Simulation summary

TiBi2(101) surface in I4/mcm, 6.7 Å thick | r²SCAN | surface energy: 0.7 J/m2
Cs2LiMnO4 in Cmc21, nitrogen at the oxygen position (N_O) (site 2 of 3), 1 of 16 replaced | r²SCAN | calculated energy separation between the highest filled and lowest empty states: 0.571 eV
rocksalt ScSe in Fm-3m | PET-OMat-S (machine-learned potential) | mean atomic volume: 21 Å3/atom; vs measured: volume 20.09 Å³/atom (diffraction)
YScIn2N4 in P21/m | r²SCAN | length of lattice vector a: 5.695 angstrom | length of lattice vector b: 3.323 angstrom | c: 10.98 angstrom
Cs2CuAuCl6 in I4/mmm, (100) surface, 7.1 Å film | optB88-vdW | EA: 5.0 eV
ordered K0.5Na0.5CuTe in P-3m1 | MACE-MPA-0 (machine-learned potential) | E_f: -0.6 eV per atom
rutile-type SiO2 | MVS | calculated lowest direct band-gap energy E_dir: 6.974 eV; vs measured: optical gap 8.75 eV (single crystal, 290 K, optical absorption threshold)
Mn2Ni4Zn3 in C2/m | PBEsol | total magnetic moment per atom: 0.8 Bohr magnetons per atom
HfAuIn in P-6m2, silver at the gold position (Ag_Au), 1 of 12 replaced | HSE06 (remark: doubtful) | average DOS within approximately ±0.4 eV of the Fermi level: 0.376 states/eV per atom
CuZnAs in Cmc21 | r²SCAN | length of lattice vector a: 4.146 angstrom | length of lattice vector b: 7.181 angstrom | c: 7.148 angstrom
Mo2VSnS8 in P3m1, bismuth at the molybdenum position (Bi_Mo) (site 1 of 2), 1 of 6 replaced | rVV10 | substitution energy E_sub: 4.0 eV
Ta3W3Mo in R3m | HSE06 | average DOS within approximately ±0.4 eV of the Fermi level: 0.528 states/eV per atom
CdHgZnS3(100) surface in P21, 12.0 Å thick | SevenNet-0 (machine-learned potential) | surface energy: 0.3 J/m2
Hf2TaSe6 in R-3, 2D slab, 2-layer slab | HSEsol | calculated VBM–CBM gap: 0.0 eV
gamma-SrRh2As2(101) surface, 11.4 Å thick | HISS (remark: doubtful: it includes the strain energy of another functional's geometry) | surface energy: 0.8 J/m2
NdP in Fm-3m, (001) surface, 11.5 Å film | PBEsol (remark: doubtful: the run may have ended in a false, metastable or unconverged electronic or spin state) | workfunction: 3.8 eV
Ti3AuN in Pm-3m, neutral N vacancy, 35-atom cell | HSE06 | total magnetic moment per cell: 7.66 μ_B | max. atomic spin moment m_s: 0.871 μ_B
YLuO3(0001) surface in R-3, 9.9 Å thick | r2SCAN+SOC | calculated lowest direct band-gap energy E_dir: 2.586 eV
Au3In3Sb in R-3, lead at the indium position (Pb_In), 1 of 12 replaced | HSE12s | average DOS within approximately ±0.4 eV of the Fermi level: 0.322 states/eV per atom
ScMoO2(10-10) surface in R-3m, 3.5 Å thick | r²SCAN | workfunction: 3.9 eV
CoNiSi in Pnma | HSE06 | average DOS within approximately ±0.4 eV of the Fermi level: 0.530 states/eV per atom
V5Sb4 in I4/m, W substituting for V (12-fold site), 1 in 15 | LDA | average DOS within approximately ±0.4 eV of the Fermi level: 0.753 states/eV per atom
Mg3Y3PdCuAl in P3, neutral interstitial oxygen atom (O_i), 27-atom supercell, referenced to the pure elements | r²SCAN | E_f: -4.8 eV
ordered Cd0.75Zn0.25S(11-20) surface in R3m, 10.1 Å thick | r²SCAN | surface energy: 0.4 J/m2
Ca2Rh6B(111) surface in Fm-3m, 18.7 Å thick | r2SCAN+rVV10 | workfunction: 4.0 eV
OsSi2(110) surface in Cmce, 9.5 Å thick | r2SCAN+rVV10 | surface energy: 1.9 J/m2
Rb5CuSb2 in R-3m | HSE06 | calculated VBM–CBM gap: 1.2 eV
TaW2Mo, (010) thin film, slab thickness of about 11 Å, surface indexed in the ordered cell | MS-PBEl | average DOS within approximately ±0.2 eV of the Fermi level: 0.617 states/eV per atom
LaZrNi8B2 in P6/mmm, Zn substituting for Ni (12-fold site), 1 in 24 | v2-sregTM | average DOS within approximately ±0.4 eV of the Fermi level: 0.631 states/eV per atom
CuCoS2 in P21/m | SevenNet-0 (machine-learned potential) | E_f: -0.3 eV per atom
Ta2Mn in I4/mmm | PBEsol | Debye temperature from elastic wave velocities: 346.5 K
La2Pt3AgSi4 in P-4m2, neutral silicon-site vacancy (V_Si) (site 2 of 3), supercell size: 40 atoms | HSE06 | average DOS within approximately ±0.4 eV of the Fermi level: 0.374 states/eV per atom